DFT results

According to DFT-LDA, PtIrSi₂ in Pmn2₁ has a volume of 14.2 Å³/atom.
According to DFT-LDA, InBN₂ in R3m has a calculated smallest direct gap of 0.820 eV.
At the PET-MAD-S 1.6 (machine-learned potential) level, AlGaBN₃ in P3m1 (at a pressure of 1.5 GPa) shows a volume of 9.2 Å³/atom.
According to EAM (force field), AlCuAgPt in F-43m has a volume of 14.8 Å³/atom.
According to DFT (PBEsol), AlCo₃ in P-6m2 has a Drude plasma energy (along c) of 4.422 eV, a resistivity times mean free path, ρλ (mean over directions) of 9.037 10⁻¹⁶ Ω m², a resistivity times mean free path, ρλ (in the basal plane) of 7.400 10⁻¹⁶ Ω m² and a resistivity times mean free path, ρλ (along c) of 16.21 10⁻¹⁶ Ω m².
According to DFT (PBE), GaAlF₆ in R-3 (+2.25% biaxial strain in (0001), no Poisson relaxation) has a lowest optical phonon at the zone centre (negative if imaginary) of 73.68 cm⁻¹, a mean electronic relative permittivity of 2.068, a long-wavelength refractive index (mean over directions) of 1.438 and a birefringence (extraordinary less ordinary index) of 0.001.
At the MACE-MPA-0 (machine-learned potential) level, CaBa₂TeO₆ in I4/m (remark: doubtful) shows a volume of 15.5 Å³/atom.
According to DFT (PBE), CdHgSeTe in R3m (at 3 GPa) has a lowest optical phonon at the zone centre (negative if imaginary) of 18.52 cm⁻¹.
At the HSE06@PBE level, Zn₃MgTe₄ in I-42m (uniaxially strained by -0.8% along [110]) shows a calculated band gap of 2.30 eV. As measured, unstrained Zn3MgTe4 (alloy, F-43m) has a band gap of 2.4 eV (UV-vis-NIR transmittance).
At the PET-OMat-S (machine-learned potential) level, Ga₆N₃P₂As in P3m1 ((0001) biaxial strain, ε = +1.2%) shows a volume of 16.8 Å³/atom.
According to PBE+D3(BJ), Cs2AgSbCl6 double perovskite in Fm-3m has a calculated band gap of 1.22 eV.
At the r2SCAN meta-GGA level, ZnCd₂Se₃ in P3m1 shows a volume of 26.7 Å³/atom.
At the PET-OMAD-S+D3(BJ) (machine-learned potential) level, PtSnS₄ in P-3m1 (remark: doubtful: it relaxed to a cell whose proportions differ from the given one's by over 8%) shows a bulk modulus of 61 GPa.
At the DFT-LDA level, Sn4SSe2Te in Pmmm shows a volume of 26.1 Å³/atom.
According to DFT (PBEsol), Sb₂SeTe₂ in C2/m ((001) biaxial strain, ε = +0.5%) has a longest distance from Te to its first shell of neighbours of 3.179 Å and a strain normal to the (001) plane of -0.411 %.
At the DFT (PBE) level, HgFeAl4Se8 in F-43m shows a largest spin moment on one atom of 3.206 μB.
At the revPBE level, NbTaC₂ in C2/m (C2/m-type ordering) (remark: doubtful: it includes the strain energy of another functional's geometry) shows an energy of formation of -0.63 eV/atom.
According to B3LYP, HgCdTe₂ in P3m1 has a calculated band gap of 0.81 eV.
At the revPBE level, CuIrMn₂ in C2/m (remark: doubtful: the average over energy may be far from the value at the Fermi level itself, and can even change the other way) shows a density of states within about 0.4 eV of the Fermi level of 0.999 states/eV per atom.
At the DFT (PBEsol) level, VHfO₄ in Pc shows a density of states within about 0.4 eV of the Fermi level of 0.359 states/eV per atom, a spin polarisation near the Fermi level of 96.03 % and a largest spin moment on one atom of 0.988 μB.
According to DFT-LDA, a sheet of GeIn2Te4 has a density of states within about 0.2 eV of the Fermi level of 0.247 states/eV per atom.
According to DFT (PBEsol), SnGe₂O₆ in C2 ((010) biaxial strain, ε = +2%) (remark: doubtful) has a hole mass (harmonic mean over directions) of 7.008 m_e.
According to DFT (PBE), ZnMgO₂ in R-3m has a static permittivity of 18.2.
At the PET-MAD-S 1.6 (machine-learned potential) level, InYAl2N4 in P3m1 shows a volume of 13.5 Å³/atom.